Simulation summary

| crystal | symmetry | case | functional | incompressibility [GPa] | observed |
|---|---|---|---|---|---|
| Ti2Pt2SiGe | P-4m2, #115 | - | PET-OMAD-S (machine-learned potential) | 164 | - |
| α-strontium | - | - | PBEsol | 13 | bulk modulus 11.7 GPa |
| NbMo2CrN4 | P2/m, #10 | - | MACE-MPA-0 (machine-learned potential) | 340 | - |
| YSc2InN4 | R3m, #160 | - | PET-OMAD-S (machine-learned potential) | 184 | - |
| GaSb3Se2Te4 | Pm, #6 | - | PET-OMat-S+D3(BJ) (machine-learned potential) | 41 | - |
| Li3Ag | Fm-3m, #225 | - | PBEsol | 28 | - |
| Bi2Te3 | R-3m | - | PBE+D3(BJ) | 38 | bulk modulus 32.5 GPa (alpha, rhombohedral tetradymite) |
| TaW5N6 | Pm, #6 | - | PET-OMat-S (machine-learned potential) | 358 | - |
| Nb3CrC2 | Cm | - | PET-OMat-S (machine-learned potential) | 208 | - |
| GeSi2C3 | P3m1, #156 | lattice parameters set to PbSi2C3 values | MACE-MPA-0 (machine-learned potential) | 82 | - |
| marcasite-type osmium diphosphide | - | - | PBE | 212 | - |
| zirconium(IV) telluride | Pa-3, #205 | - | rVV10 | 63 | - |
| MgTe3 | P-421m | - | PBE | 15 | - |
| dicopper oxide | Pn-3m, #224 | - | PBE+U | 98 | bulk modulus 110 GPa (cuprite, 300 K, adiabatic) |
| Ag3InGa2C3 | P-62m, #189 | - | PET-MAD-S 1.6 (machine-learned potential) | 107 | - |
| InGa2TiSb4 | Pmm2, #25 | - | PET-OMat-S (machine-learned potential) | 41 | - |
| SrMg2Bi2 | P-3m1, #164 | - | PBEsol | 36 | - |
| SiC | I212121 | - | GFN1-xTB (tight binding) | 198 | SiC (β (cubic), F-43m): bulk modulus 224 GPa |
| PtNiGe | Pmn21, #31 | - | PET-OMat-S (machine-learned potential) | 152 | - |
| NaPbI3 | Pm-3m, #221 | - | PET-OMat-S (machine-learned potential) | 16 | - |
| YSc2N3 | P-3m1, #164 | - | r²SCAN | 195 | - |
| B2 TiRu | Pm-3m | - | PBEsol | 235 | - |
| Sc3AlO6 | R3 | - | PBEsol | 192 | - |
| Y6GaAlC2 | P4/mmm, #123 | - | PET-OMat-S (machine-learned potential) | 77 | - |